Simulation summary

HSE06 gives a sheet of Sb2Te3 in R-3m (2 layers) a calculated band gap of 0.59 eV. Experimentally, bulk Sb2Te3 (R-3m) has a band gap of 0.3 eV (300 K).
LAK predicts that the (11-20) surface of ScCuS2 in P3m1 (9.3 Å film) has a calculated band gap of 1.38 eV. In experiments on bulk ScCuS2 (P3m1), the band gap is 1.8 eV (optical absorption).
r2SCAN+D3(BJ)-ATM predicts that the antifluorite potassium oxide(110) surface (thickness t = 11.2 Å) has a calculated band gap of 1.43 eV.
HSE06 gives Cd3HgS4 in #8 a calculated band gap of 1.73 eV.
HSE06 gives the CuNbO3(100) surface in #12 (thickness t = 7.6 Å) a calculated band gap of 2.70 eV. Measurements on bulk CuNbO3 (phase not stated) find a band gap of 2.0 eV (approximate).
PBEsol predicts that Ga3PAs2 in Imm2 has a calculated band gap of 0.84 eV.
PBEsol+D3(BJ) gives In2Al5 in C2/m a calculated band gap of 0.00 eV.
HSE06@PBE gives the rock-salt barium oxide(001) surface (thickness t = 5.5 Å) a calculated band gap of 3.11 eV. In the lab, bulk BaO (Fm-3m) shows a band gap of 4.2 eV (single crystal).